DFT results

PBE+D3(BJ) gives α-PdBi₂ (initial structure: P-1) a volume of 25 Å³ per atom. In experiments on it, the volume is 24.95 Å³/atom (diffraction).